Calculated properties

In experiments on CrB2 (P6/mmm), the ordered moment is 0.5 μB (hexagonal C32 (AlB2-type), single crystal, for Cr, neutron scattering).
Task: estimate the r²SCAN result for AlB2-type CrB2 [P6/mmm].
Answer: near-Fermi-level density of states (DOS, window half-width ≈ 0.4 eV) 0.399 states/eV per atom, spin polarisation near the Fermi level 62.32 % and largest atomic spin magnetic moment 2.076 μ_B